Crystal & Space group & System & observed & Theory & Remark & Result \\
\hline
brownmillerite Sr$_2$In$_2$O$_5$ & - & - & - & r²SCAN & - & total magnetic moment per atom 0.0 Bohr magnetons per atom \\
LiMgVF7 & C2221 & - & - & r2SCAN+U & - & ρ 3.24 g/cm3; energy above the convex hull of competing phases 38 meV per atom \\
Cs$_2$Rh$_3$Hg$_3$Pb$_4$ & P6/mmm & - & - & r²SCAN & - & ρ 8.84 g/cm3; energy above the convex hull of competing phases 33 meV per atom; cohesive energy of the solid 2.72 eV atom⁻¹; density of states at the Fermi energy 0.66 per eV per atom \\
Sr2CoSbO6 & P21/c & - & - & r²SCAN & - & ΔE$_f$ -2.2 eV atom⁻¹ \\
sodium yttrium oxide & C2/c & - & volume = 13.62 Å³/atom (diffraction) & HSE06 & - & cell volume per atom 14 Å³ per atom \\
Eu$_2$C$_6$HS & R3m & - & - & r²SCAN & - & total magnetic moment per atom 1.4 Bohr magnetons per atom \\
RbFe$_2$As$_2$ & I4/mmm & - & band gap = 0 eV (a metal, no gap) & PBEsol & - & calculated electronic band gap 0.0 eV \\
LaAlCrS$_4$ & I$\bar{4}$ & - & - & r2SCAN+rVV10 & - & ρ 3.71 g/cm3; energy above the convex hull of competing phases 37 meV per atom; cohesive energy of the solid 5.04 eV atom⁻¹ \\
CuMn$_2$SbO$_6$ & R3 & - & - & r²SCAN & - & ΔE$_f$ -1.6 eV atom⁻¹ \\
Sr$_2$CrCl$_6$ & P$\bar{1}$ & - & - & r2SCAN+rVV10 & - & ΔE$_f$ -2.4 eV atom⁻¹ \\
GeTe2 & I-42d & - & - & HSEsol & - & cell volume per atom 34 Å³ per atom \\
tristrontium tungstate & Fm$\bar{3}$m & - & - & HSE06 & - & calculated minimum direct band gap 4.30 eV \\
LiTmF4 & P4/nbm & - & - & HSE06 & 4f levels left out & calculated electronic band gap 10.0 eV \\
Rb$_2$V$_2$HCl$_5$ & Amm2 & - & - & r2SCAN+U+rVV10 & - & maximum atomic magnetic moment μ$_{max}$ 1.94 μB; magnetization 0.00 T; energy of the lowest non-ferromagnetic order relative to the ferromagnetic state -170 meV per magnetic atom \\
Li2V3F8 & F222 & - & - & r2SCAN+rVV10 & - & ρ 3.49 g/cm3; energy above the convex hull of competing phases 53 meV per atom; cohesive energy of the solid 4.98 eV atom⁻¹ \\
divanadium pentoxide & I4$_1$ & - & V2O5 (Pmmn): formation enthalpy = -373 kcal/mol (298 K) & r²SCAN & - & ΔE$_f$ -2.4 eV atom⁻¹ \\
PaRhAs & P6$_3$/mmc & spin-restricted & - & r²SCAN & - & ρ 11.62 g/cm3; cohesive energy of the solid 5.93 eV atom⁻¹; density of states at the Fermi energy 1.239 per eV per atom \\
Ta$_3$I$_4$Cl$_3$ & Pa$\bar{3}$ & - & - & rev-vdW-DF2 & - & cell volume per atom 29 Å³ per atom \\
LiMgCu & I4mm & - & - & r²SCAN & - & cell volume per atom 16 Å³ per atom \\
manganese hexafluorozirconate & P4$_2$/m & - & - & r2SCAN+U & - & calculated electronic band gap 5.0 eV \\
Mn$_2$Fe$_2$O$_5$F$_3$ & Amm2 & - & - & r2SCAN+U & the magnetic order is undecided & total magnetic moment per atom 0.2 Bohr magnetons per atom \\
TiIrH & P4/mmm & - & - & r²SCAN & - & cell volume per atom 11 Å³ per atom \\
KLiSi$_2$O$_5$ & P2$_1$ & - & - & r²SCAN & - & ρ 2.48 g/cm3; cohesive energy of the solid 5.67 eV atom⁻¹ \\
CeMnC & P4$_2$/mmc & - & - & r²SCAN & - & total magnetic moment per atom 0.0 Bohr magnetons per atom \\
Ni$_7$O$_8$ & Fm$\bar{3}$m & element: Ni & - & PBEsol+U+V & - & mean linear-response U 7.98 eV; mean extended Hubbard parameter V for metal–ligand pairs (linear response) 0.81 eV; d character of the VBM (PBEsol+U+V) 15 % \\
LiEuAs & P63/mmc & - & - & r2SCAN+rVV10 & - & maximum atomic magnetic moment μ$_{max}$ 6.86 μB; magnetization 1.25 T; magnitude of the spin polarization at the Fermi level 100 %; energy of the lowest non-ferromagnetic order relative to the ferromagnetic state 16 meV per magnetic atom \\
WSeBr3 & C2/m & - & - & HSE06 & - & calculated minimum direct band gap 1.82 eV \\
LuAcS3 & Cmcm & - & - & r2SCAN+rVV10 & the crystal is unstable & energy required to release solid S 3.54 eV atom⁻¹ \\
LiSr(O$_2$)$_3$ & Pm$\bar{3}$ & - & - & PBE & - & ρ 3.39 g/cm3; energy above the convex hull of competing phases 121 meV per atom; cohesive energy of the solid 3.68 eV atom⁻¹; density of states at the Fermi energy 0.69 per eV per atom \\
DyPtAuIn & R$\bar{3}$m & - & - & PBE & - & ρ 13.49 g/cm3; density of states at the Fermi energy 0.48 per eV per atom \\
CeRe$_2$B$_6$ & Immm & - & - & r²SCAN & - & calculated electronic band gap 0.0 eV \\
NaMnH$_3$ & R$\bar{3}$m & - & - & r²SCAN & - & ρ 2.43 g/cm3; energy above the convex hull of competing phases 36 meV per atom; cohesive energy of the solid 2.41 eV atom⁻¹; density of states at the Fermi energy 0.04 per eV per atom \\